Simulation summary

Crystal	Symmetry	System	Theory	Average volume per atom [Å³ per atom]	experiment
MnGeO3	C2/c	-	r2SCAN+U	12	MnGeO3 (Pbca): volume 12.07 Å³/atom (diffraction)
NaPa(AsO4)2	I-4	-	r2SCAN	12	-
Rb$_2$MgCrCl$_6$	Cmmm	-	r2SCAN+rVV10	25	-
CuI	Pa-3	-	r2SCAN+rVV10	25	CuI (F-43m): volume 27.74 Å³/atom (diffraction)
SiIF₇	P-1, no. 2	-	r2SCAN+D4	16	-
Y$_5$Pd$_2$Pb	I4/mcm	-	PBE	26	-
Cr4Sb3AsO16	Fmmm	-	r2SCAN+U	10	-
Cs6OTeBr2	R3	-	r2SCAN+rVV10	48	-
Ca$_2$I$_2$O$_7$	C2/m	-	r2SCAN	17	-
MnNi$_6$AlH	F-43m	-	PBE	10	-
CuAu-I ordered In$_{0.5}$Ga$_{0.5}$As	-	-	r2SCAN+rVV10	25	-
Ra$_3$As$_2$S$_8$	C2/c	-	r2SCAN+rVV10	28	-
Na$_2$Cd$_2$O$_3$	C2	-	r2SCAN	15	-
ZrMnFePt5	P4/mmm	-	r2SCAN	15	-
simmonsite (Na$_2$LiAlF$_6$)	-	-	PBE	11	volume 10.65 Å³/atom (diffraction)
NaNiBO$_3$	P2$_1$3	-	r2SCAN+U	11	-
NaCuMnS$_2$	P4/nmm	-	r2SCAN	20	-
Y$_2$MgPtO$_6$	P2$_1$/c	without spin polarization	r2SCAN+rVV10	11	-
RuRe3O12	P321	-	r2SCAN	22	-
RhPt$_4$Ga$_2$Si	Pbam	-	PBE	15	-
GeAsF$_7$	R3m	-	r2SCAN+rVV10	16	-
RbMgMnSb$_2$	P4$_2$22	-	r2SCAN	32	-
CsLaMgF$_6$	F-43m	-	HSE06	19	-
Ti2Rh7Al4	R-3m	-	r2SCAN	14	-
LiPt	R-3m	-	r2SCAN	14	LiPt (P-6m2): volume 13.62 Å³/atom (diffraction)
NaLaO$_2$	I4$_1$/amd	-	r2SCAN	16	-
BaHf(BO$_3$)$_2$	R-3c	-	r2SCAN	13	BaHf(BO3)2 (R3c): volume 13.00 Å³/atom (295 K, diffraction)
TiSi$_2$	Pnma	-	PBE	15	TiSi2 (Fddd): volume 14.14 Å³/atom (diffraction)
LiTlMgTe2	I-4m2	-	r2SCAN	30	-
C$_5$H$_7$S$_2$Cl	Pnma	-	r2SCAN+D4	12	-
Na$_2$LiNiH$_6$	Fm-3m	-	r2SCAN	9	-
MgCr2O4	Cmcm	-	r2SCAN+U	9	MgCr2O4 (Fd-3m): volume 10.33 Å³/atom (diffraction)